DFT results

Calculations on manganese aluminum oxide spinel with PBE+D3 (remark: D3 may have made this false) yield a lattice parameter a of 8.212 Å. Measurements on it find a = 8.258 Å (galaxite, spinel, 298 K, X-ray diffraction).
With PBEsol, we obtain for silicon hexaboride (Pm-3m, no. 221) a lattice parameter a of 4.112 Å. Measurements on it find a = 4.13 Å (diffraction).
With r²SCAN, we obtain for lanthanum oxysulfate (C2/c, no. 15) a lattice parameter a of 14.406 Å, a lattice constant b of 4.284 Å, a lattice constant c of 8.384 Å and a unit-cell angle β of 107.04 deg. As measured, it has a = 14.362, b = 4.288, c = 8.391 Å (single crystal, single-crystal diffraction, on the paper's own axes).
Calculations on rhombohedral perovskite caesium germanium bromide with PBE0 yield a lattice parameter a of 8.020 Å and a lattice constant c of 10.362 Å. In the lab, CsGeBr3 (R3m) shows a = 7.905, c = 9.976 Å (powder X-ray diffraction).